DFT results

We ran PW91 on Cu3 In1 O2 (No. 166) ((0001) in-plane biaxial strain of +3.6%, no out-of-plane cell relaxation) (remark: doubtful: the gap is so narrow that the bands may be crossed or inverted) and found that its calculated minimum direct band gap is 0.550 eV. We ran PBE on barium hexafluorogermanate (No. 166) and found that its calculated minimum direct band gap is 5.543 eV. When Cd3 S2 Se2 Zn1 (No. 6) (+1.5% axial strain along [010] at fixed cross-section) is calculated with HSE06@PBE, the calculated minimum direct band gap is 1.439 eV. When ZrWO5 (I4mm) (on the lattice of TiWO5) is calculated with PBE0, the calculated minimum direct band gap is 3.714 eV. We ran HSE06@PBE on 2H-SnS2 (P-3m1) (+2.4% biaxial strain in the (0001) plane) and found that its calculated minimum direct band gap is 1.909 eV. When unstrained SnS2 (CdI2 type (C6), P-3m1) is measured, the smallest direct gap is 2.88 eV (direct transition, optical absorption). We ran rSCAN on SrAl2ZrO6 (I-42m) and found that its calculated minimum direct band gap is 3.282 eV. We ran HSE06@PBE on Ge2 Se1 Te1 (No. 31) (+3.38% [001]/[010] shear strain) and found that its calculated minimum direct band gap is 0.965 eV. When B1 N2 Sc1 (No. 156) is calculated with LDA, the calculated minimum direct band gap is 1.980 eV. We ran HSE03 on Ge2 In1 Sb1 Te5 (No. 156) and found that its calculated minimum direct band gap is 0.706 eV. When Al1 In3 O6 (No. 146) ((10-10) in-plane biaxial strain of +2%, no out-of-plane cell relaxation) is calculated with PBE, the calculated minimum direct band gap is 1.768 eV. When strontium titanate (No. 160) is calculated with GW (G0W0 from PBE), the calculated minimum direct band gap is 3.855 eV. In the lab, SrTiO3 (cubic perovskite) shows a smallest direct gap of 3.75 eV (298 K, Gamma-Gamma). When cubic potassium cadmium fluoride (No. 221) is calculated with PBEsol, the calculated minimum direct band gap is 4.759 eV. We ran r2SCAN on ScBiO2Se (I4mm) and found that its calculated minimum direct band gap is 2.499 eV. We ran GFN1-xTB (tight binding) on titanium dioxide(B) ([010] axis strained uniaxially by -1.5%) and found that its calculated minimum direct band gap is 2.152 eV. Experimentally, unstrained TiO2 (anatase, I41/amd) has a smallest direct gap of 3.5 eV. We ran LAK on Cs1 Li1 O6 Ta2 (No. 225) and found that its calculated minimum direct band gap is 2.711 eV. When As1 Ca1 Cd1 I1 (No. 25) is calculated with GLLB-SC, the calculated minimum direct band gap is 2.493 eV. We ran r2SCAN on Mg1 O2 Zn1 (No. 156) (external pressure of 15 GPa) and found that its calculated minimum direct band gap is 2.562 eV. As measured, Mg1 O2 Zn1 (alloy, P63mc) has a band gap of 4.5 eV (film). We ran GW (G0W0 from PBE) on cubic perovskite potassium zinc fluoride (+2% axial strain along [001] at fixed cross-section) and found that its calculated minimum direct band gap is 8.705 eV. When Ge1 Si9 (No. 82) ((001) in-plane biaxial strain of -1.6%) is calculated with HSEsol, the calculated minimum direct band gap is 1.543 eV. We ran GW (G0W0 from PBE) on germanium monosulfide (No. 160) ((0001) in-plane biaxial strain of -1.5%) (remark: doubtful: the gap is so narrow that the bands may be crossed or inverted) and found that its calculated minimum direct band gap is 0.274 eV. In the lab, unstrained GeS (Pnma) shows a smallest direct gap of 1.6 eV (single crystal, room-temperature absorption). We ran PBE0 on Be4 Cd1 S5 (No. 160) and found that its calculated minimum direct band gap is 3.607 eV. When wurtzite CdTe (P63mc) (started as wurtzite) is calculated with B3LYP, the calculated minimum direct band gap is 1.655 eV. Experiment gives CdTe (P63mc) a band gap of 1.47 eV (film, UV-Vis absorption). When Mo1 S1 Te1 (No. 160) ((0001) in-plane biaxial strain of -1.2%) is calculated with HSEsol, the calculated minimum direct band gap is 1.702 eV. We ran HSE06@PBE on lithium indium oxide (No. 129) ((001) in-plane biaxial strain of +1.5%, no out-of-plane cell relaxation) and found that its calculated minimum direct band gap is 2.649 eV.